How well do first-principles methods describe 6R-CaGe2 (R-3m)?

Lattice constant c: calculated: PBE 30.4 Å; r2SCAN 30.37 Å; PBEsol 29.91 Å | lab: 30.72 Å (C12); 30.645 Å (6-layer polytype, powder, X-ray diffraction)
Lattice constant a: calculated: PBE 4.053 Å; PBEsol 3.991 Å; r2SCAN 4.004 Å | lab: 3.949 Å (C12); 3.99 Å (6-layer polytype, powder, X-ray diffraction)